Calculated properties

* Ba5Se4Te (space group Immm): DFT (PBEsol) (remark: without LO-TO splitting) highest Γ-point phonon frequency 147 1/cm
* chalcopyrite CdSiSb2: PET-OMAD-S (machine-learned potential) (remark: without LO-TO splitting) highest Γ-point phonon frequency 327 1/cm
* MoCrN (space group P4/nmm): HSE12s (remark: without LO-TO splitting) highest Γ-point phonon frequency 591 1/cm
* tetragonal Al4 Ti2 Zr1 (space group I4/mmm): PET-OMAD-S (machine-learned potential) (remark: without LO-TO splitting) highest Γ-point phonon frequency 393 1/cm
* B6Si (space group R-3m): HISS (remark: without LO-TO splitting) highest Γ-point phonon frequency 1051 1/cm
* monoclinic iodine(I) bromide (space group P2_1/c), under 1 GPa: rVV10 (remark: without LO-TO splitting) highest Γ-point phonon frequency 200 1/cm
* Cd3Zn2Se2Te3 (space group R3m), -0.75% biaxial strain in the (0001) plane: Stillinger-Weber (force field) (remark: without LO-TO splitting) highest Γ-point phonon frequency 295 1/cm
* YInS2 (space group R-3m): PET-OMAD-S (machine-learned potential) (remark: without LO-TO splitting) highest Γ-point phonon frequency 261 1/cm
* tetragonal Cu5 Mo1 Nb1 Ti1 (space group P4/mmm): DFT (PBEsol) (remark: without LO-TO splitting) highest Γ-point phonon frequency 270 1/cm
* tetragonal C1 Ge3 Pb4 (space group P-4m2), (001) plane strained biaxially by -1.5%: MACE-MPA-0 (machine-learned potential) (remark: without LO-TO splitting) highest Γ-point phonon frequency 345 1/cm
* orthorhombic Br3 F1 K2 V1 (space group Immm), at the lattice parameters of K2VCl3F: DFT (PBEsol) (remark: without LO-TO splitting) highest Γ-point phonon frequency 404 1/cm
* rhombohedral Cu2 Pt3 (space group R-3m), under 16 GPa: r2SCAN meta-GGA (remark: without LO-TO splitting) highest Γ-point phonon frequency 280 1/cm
* tetragonal Au1 Cd1 Cs2 I1 (space group P4/nmm), under 4 GPa: HSE06 hybrid DFT (remark: without LO-TO splitting) highest Γ-point phonon frequency 119 1/cm
* tetragonal Au1 Hf3 Ru2 (space group P4/mmm), at the lattice parameters of Hf3Ru2Cu: r2SCAN meta-GGA (remark: without LO-TO splitting) highest Γ-point phonon frequency 217 1/cm
* tetragonal plumbic oxide (space group I4/m), -3% axial strain in the [110] direction: r2SCAN meta-GGA (remark: without LO-TO splitting) highest Γ-point phonon frequency 629 1/cm; vs experiment: unstrained PbO2 (P42/mnm): highest zone-centre phonon 653 cm⁻¹ (Raman)
* tetragonal Hf1 Mo1 Sn1 (space group I4/mmm): r2SCAN meta-GGA (remark: without LO-TO splitting) highest Γ-point phonon frequency 235 1/cm
* L12 NbZn3 (space group Pm-3m): PET-OMAD-S (machine-learned potential) (remark: without LO-TO splitting) highest Γ-point phonon frequency 247 1/cm
* VPt2 (space group I4/mmm): DFT (PBEsol) (remark: without LO-TO splitting) highest Γ-point phonon frequency 190 1/cm
* hexagonal C1 S1 Y2 (space group P6_3/mmc): HSE06 hybrid DFT (remark: without LO-TO splitting) highest Γ-point phonon frequency 564 1/cm
* MgCdInBi (space group Pmmm), -2.4% uniaxial strain along [001]: r2SCAN meta-GGA (remark: without LO-TO splitting) highest Γ-point phonon frequency 168 1/cm
* tetragonal Ag2 Ga1 In1 S4 (space group I-4): r2SCAN meta-GGA (remark: without LO-TO splitting) highest Γ-point phonon frequency 342 1/cm
* tetragonal Au1 Cs3 I2 (space group I4/mmm): DFT (PBEsol) (remark: without LO-TO splitting) highest Γ-point phonon frequency 71 1/cm
* rhombohedral ordered NbGa0.5Al1.5 (space group R-3m), under 6 GPa: r2SCAN meta-GGA (remark: without LO-TO splitting) highest Γ-point phonon frequency 572 1/cm
* tetragonal Al2 In2 N1 Sb3 (space group P-4m2): r2SCAN meta-GGA (remark: without LO-TO splitting) highest Γ-point phonon frequency 352 1/cm
* Cd7ZnTe8 (space group P3m1): r2SCAN meta-GGA (remark: without LO-TO splitting) highest Γ-point phonon frequency 181 1/cm
* tetragonal Au4 B1 C1 (space group P4/mmm): PET-OMat-S (machine-learned potential) (remark: without LO-TO splitting) highest Γ-point phonon frequency 167 1/cm
* rhombohedral Al1 B3 N3 P1 (space group R3m): r2SCAN meta-GGA (remark: without LO-TO splitting) highest Γ-point phonon frequency 1158 1/cm
* tetragonal Al1 Se1 Ti1 (space group P4/nmm), at the lattice parameters of ZrAlSe: r2SCAN meta-GGA (remark: without LO-TO splitting) highest Γ-point phonon frequency 378 1/cm
* Ta2AuGa (space group Cmm2): DFT (PBEsol) (remark: without LO-TO splitting) highest Γ-point phonon frequency 191 1/cm
* tetragonal Co4 Ni1 Pd1 Y6 (space group I4/mmm), -2.4% axial strain in the [100] direction: PET-OMat-S (machine-learned potential) (remark: without LO-TO splitting) highest Γ-point phonon frequency 194 1/cm
* monoclinic Mg1 Mo1 Se4 (space group C2/c), (010) plane strained biaxially by +3%: rVV10 (remark: without LO-TO splitting) highest Γ-point phonon frequency 312 1/cm
* SrCd2N2 (space group P-3m1): SevenNet-0 (machine-learned potential) (remark: without LO-TO splitting) highest Γ-point phonon frequency 369 1/cm